Calculated properties

Formula, Space group, Case, Functional, Volume per atom [A^3/atom], observed
Mg12Cd2Zn4Ni3O21, Cm, -, r2SCAN+U, 9.7, -
CsTiF3, Cmcm, -, r2SCAN, 18.5, -
OsWSe5, P-1, no spin, r2SCAN+rVV10, 21.4, -
Cr6CN3, "R3, rhombohedral", -, r2SCAN, 9.7, -
Cs2PbSn, "Ibca, orthorhombic", -, r2SCAN+rVV10, 45.9, -
Bi2GeS5, "P2_1/c, monoclinic", -, r2SCAN+rVV10, 23.4, -
In2Sn2O5, "P2_1/c, monoclinic", -, r2SCAN+rVV10, 15.3, -
Sn3SbAs, P3m1, -, r2SCAN+rVV10, 26.9, -
IrMoO5, Cmc21, -, r2SCAN+rVV10, 11.4, -
Ta3N2, "P6_3/mcm, hexagonal", -, r2SCAN, 12.3, -
Li5N, C2/c, -, r2SCAN, 16.0, -
La2VTe4, "P2_1/m, monoclinic", -, r2SCAN+rVV10, 30.9, -
Ag2PdAl, "F-43m, cubic", -, r2SCAN, 15.8, -
rock-salt BaSe, "Fm-3m, cubic", -, r2SCAN, 36.7, volume 35.94 Å³/atom (diffraction)
VO2(B), -, -, r2SCAN+U, 11.4, volume 11.42 Å³/atom (diffraction)
Bi2PN, P1, -, r2SCAN+rVV10, 24.4, -
CaCu3O4, P4/mmm, -, r2SCAN+U, 12.0, -
BaPd6TiSe2S6, R-3, -, r2SCAN, 19.2, -
CuMgAlTe3, "P3m1, trigonal", -, r2SCAN+rVV10, 27.1, -
Ca3Sn, "Pm-3m, cubic", -, r2SCAN, 31.2, -
CoZn2Si, "P2_1, monoclinic", -, r2SCAN, 12.3, -
Mo3Te5, P-1, -, r2SCAN+rVV10, 27.3, -
ordered Sn0.875Ge0.125O2, "Immm, orthorhombic", -, r2SCAN, 11.7, -
BaSb2Te4, I-42d, -, HSEsol, 35.6, -